Calculated properties

formula  space group  case  method  result  measured
WTiO4  Cmmm  +1% uniaxial strain along [001]  DFT (PBEsol)  lattice constant a 6.611 Å; lattice constant b 6.834 Å; lattice constant c 2.867 Å; density 7.581 g/cm³; mean distance to the nearest neighbour 1.971 Å; shortest distance from W to its first shell of neighbours 1.953 Å  -
monoclinic In2GaSb3  Pm  uniaxial strain ∥ [001]: -1.5%  DFT (PBE)  lattice constant a 7.990 Å; lattice constant b 4.612 Å; lattice constant c 11.08 Å; density 5.404 g/cm³; mean distance to the nearest neighbour 2.762 Å; shortest distance from In to its first shell of neighbours 2.821 Å  -
hexagonal TaSi  P63/mmc  -  DFT-LDA  lattice constant a 4.338 Å; lattice constant c 4.926 Å; density 8.649 g/cm³; mean distance to the nearest neighbour 2.463 Å; shortest distance from Si to its first shell of neighbours 2.463 Å; longest distance from Si to its first shell of neighbours 2.504 Å  -
tetragonal Co3Pt2Si10  I4/mmm  -  DFT (r2SCAN)  lattice constant a 3.789 Å; lattice constant c 28.70 Å; density 6.835 g/cm³; mean distance to the nearest neighbour 2.324 Å; shortest distance from Co to its first shell of neighbours 2.286 Å; longest distance from Co to its first shell of neighbours 2.323 Å  -
tetragonal ordered NaTa0.5Nb0.5O3  P4/mmm  -  DFT (PBE)  lattice constant a 3.977 Å; lattice constant c 7.954 Å; density 5.488 g/cm³; mean distance to the nearest neighbour 2.149 Å  -
orthorhombic PbGeS2  Pmc21  -  rev-vdW-DF2  lattice constant a 3.928 Å; lattice constant b 4.273 Å; lattice constant c 11.13 Å; density 6.115 g/cm³; mean distance to the nearest neighbour 2.511 Å  -
rhombohedral HfSiC2  R3m  (0001) plane strained biaxially by +2.25%  DFT (PBE)  lattice constant a 3.384 Å; lattice constant c 16.59 Å; density 6.980 g/cm³; mean distance to the nearest neighbour 1.989 Å; shortest distance from Hf to its first shell of neighbours 2.126 Å; longest distance from Hf to its first shell of neighbours 2.212 Å  -
CsLaS2  R-3m  -  DFT (PBE)  lattice constant a 4.351 Å; lattice constant c 24.20 Å; density 4.217 g/cm³; mean distance to the nearest neighbour 3.088 Å; shortest distance from La to its first shell of neighbours 2.930 Å; longest distance from La to its first shell of neighbours 2.930 Å  a = 4.303, c = 24.088 Å
monoclinic MgVCrO4  C2/c  -  PBE+U  lattice constant a 8.512 Å; lattice constant b 8.519 Å; lattice constant c 6.017 Å; β of the conventional cell 134.9 °  -
monoclinic Cu3PS4  Pm  (001) plane strained biaxially by -0.8%  DFT (r2SCAN)  lattice constant a 5.866 Å; lattice constant b 3.913 Å; lattice constant c 6.026 Å; density 4.201 g/cm³; mean distance to the nearest neighbour 2.169 Å; shortest distance from Cu to its first shell of neighbours 2.217 Å  -
orthorhombic CrSbCo2O6  Cmcm  -  PBE+U  lattice constant a 7.994 Å; lattice constant b 12.65 Å; lattice constant c 5.370 Å  -
hexagonal WS2  P63/mmc  (0001) plane strained biaxially by +1.5%  PBE+D3(BJ)  lattice constant a 3.201 Å; lattice constant c 12.07 Å; density 7.687 g/cm³; mean distance to the nearest neighbour 2.417 Å; shortest distance from W to its first shell of neighbours 2.417 Å; longest distance from W to its first shell of neighbours 2.417 Å  unstrained WS2 (hexagonal, P63/mmc): density = 7.6 g/cm³ (298 K); unstrained WS2 (tungstenite, P63/mmc): a = 3.154, c = 12.362 Å
Cs3Rb  Fm-3m  +1% biaxial strain in the (111) plane  DFT (PBEsol)  lattice constant a 11.82 Å; density 1.947 g/cm³; mean distance to the nearest neighbour 5.069 Å; shortest distance from Cs to its first shell of neighbours 5.067 Å; longest distance from Cs to its first shell of neighbours 5.136 Å; strain normal to the (111) plane -0.404 %  -
orthorhombic LaTaO4  Cmc21  -  DFT-LDA  lattice constant a 3.922 Å; lattice constant b 14.45 Å; lattice constant c 5.560 Å; density 8.094 g/cm³; mean distance to the nearest neighbour 2.006 Å; shortest distance from La to its first shell of neighbours 2.346 Å  a = 3.931, b = 14.793, c = 5.618 Å (diffraction, on the paper's own axes)
PbTiO2S  Pmm2  -  DFT (PBEsol)  lattice constant a 3.737 Å; lattice constant b 4.866 Å; lattice constant c 4.376 Å; density 6.658 g/cm³; mean distance to the nearest neighbour 2.114 Å  -
monoclinic ordered In0.5Al1.5O3  Cm  (001) plane strained biaxially by +0.8%  DFT (PBEsol)  lattice constant a 11.13 Å; lattice constant b 2.994 Å; lattice constant c 6.298 Å; density 4.795 g/cm³; mean distance to the nearest neighbour 1.867 Å; shortest distance from In to its first shell of neighbours 2.021 Å  -